Cs3AlAs2 (P21/c): theory against experiment

Volume
- calculated, r2SCAN+rVV10: 39.6 Å³/atom
- measured: 40.42 Å³/atom (diffraction)